First-principles data

* GaBiPAs [No. 156]: PET-OMat-S (machine-learned potential) energy of formation 0.0 eV per atom
* Ti2Ru4PtAl3 [R3m]: PET-OMat-S (machine-learned potential) energy of formation -0.9 eV per atom
* Be₄HgSSe₄ [No. 44]: PBEsol energy of formation -0.7 eV per atom
* BaAlSiH [P3m1]: PBEsol energy of formation -0.5 eV per atom
* SnReSe4 [P2/m]: r2SCAN (remark: doubtful: it includes the strain energy of another functional's geometry) energy of formation -0.2 eV per atom
* L12 Au₃Pd: PBEsol energy of formation -0.1 eV per atom [lab value: Au3Pd (alloy, Fm-3m): formation enthalpy -32 kJ/mol, or -0.082 eV/atom (298 K, direct reaction calorimetry)]
* 6H-SiC [No. 186], P63mc before relaxation: PBEsol (remark: doubtful: it includes the strain energy of another functional's geometry) energy of formation -0.3 eV per atom [lab value: formation enthalpy -65.2 kJ/mol (6H, 298 K)]
* Ta₂Gd₂SrO₉ [No. 36]: PBE+U energy of formation -3.6 eV per atom
* Hf₄ZnCdO₁₀ [No. 38]: MACE-MPA-0 (machine-learned potential) energy of formation -3.1 eV per atom
* La2FeAlO6 [P4/mmm]: PBEsol (remark: doubtful: it includes the strain energy of another functional's geometry) energy of formation -2.9 eV per atom
* AuZn3 [Pm-3m]: PBE energy of formation -0.1 eV per atom [lab value: AuZn3 (Pm-3n): formation enthalpy -93.8 kJ/mol (298 K)]
* NiPtV₂Si₄ [No. 6]: WC (remark: doubtful: it includes the strain energy of another functional's geometry) energy of formation -0.4 eV per atom
* NiMnAg₂O₄ [No. 15]: PBE+U energy of formation -1.0 eV per atom
* AgTe [P63mc]: PBE energy of formation 0.1 eV per atom
* orthorhombic SrH₂: PW91 energy of formation -0.7 eV per atom [lab value: formation enthalpy -176.8 kJ/mol, or -0.6108 eV/atom (orthorhombic)]
* TaBa₂ScO₆ [No. 25]: MACE-MPA-0 (machine-learned potential) energy of formation -3.3 eV per atom
* Pd₂YSi₂ [No. 139]: PBE (remark: doubtful: it includes the strain energy of another functional's geometry) energy of formation -0.9 eV per atom
* CuNi₂Ti [No. 225]: PET-OMat-S (machine-learned potential) energy of formation -0.3 eV per atom
* ReSn₂WS₈ [No. 156]: LDA (remark: doubtful: it includes the strain energy of another functional's geometry) energy of formation -0.4 eV per atom
* BiZrBaNaO₆ [No. 129]: PBE energy of formation -2.2 eV per atom
* Zn₃PbSe₂Te₂ [No. 6]: MACE-MPA-0 (machine-learned potential) energy of formation -0.5 eV per atom
* FeNi₃ [No. 59]: PBE energy of formation -0.1 eV per atom
* HfPtTe4 [P2/m]: PBE+D3(BJ) energy of formation -0.5 eV per atom
* TiMnO4 [Pmn21]: r2SCAN (remark: not the ground state; doubtful: it includes the strain energy of another functional's geometry) energy of formation -2.6 eV per atom